Simulation summary

B2 MgGd; DFT-PBEsol; magnetic moment: 3.81 μB per atom; vs experiment: net moment = 2.5 μB/atom (roughly, the net moment of a canted state, at a low temperature, by magnetisation measurements)
antiperovskite Co₄N; PW91; magnetic moment: 1.24 μB per atom
NiCr2O4 in Fd-3m; DFT (LDA); magnetic moment: 0.57 μB per atom; vs experiment: saturation moment per atom = 0.0471 μB (spinel)
CuZnO₂ (copper zinc oxide) in P3m1; DFT-PBE; magnetic moment: 0.08 μB per atom
Mn3NiN in Pm-3m; SCAN; magnetic moment: 2.18 μB per atom
C2 Li1 Mn1 O6 in R32; SCAN; magnetic moment: 0.40 μB per atom
CuMgS₂ (copper magnesium sulfide) in P6̄m2; DFT (LDA); magnetic moment: 0.00 μB per atom
La2TiGaO6 in P4/mmm; WC; magnetic moment: 0.06 μB per atom
Li₂MnF₆ (lithium manganese fluoride) in P4₂/mnm, -0.8% equibiaxial strain in (001); RPBE; magnetic moment: 0.33 μB per atom
intermetallic TiW in P4/mmm; DFT-PBE (remark: doubtful); magnetic moment: 0.20 μB per atom
CuCrHfSe4 in P2/m, +1% uniaxial strain along [001]; DFT-PBEsol; magnetic moment: 0.42 μB per atom
HfVS4 in P-3m1, -1% biaxial strain in the (0001) plane; DFT-PBE; magnetic moment: 0.17 μB per atom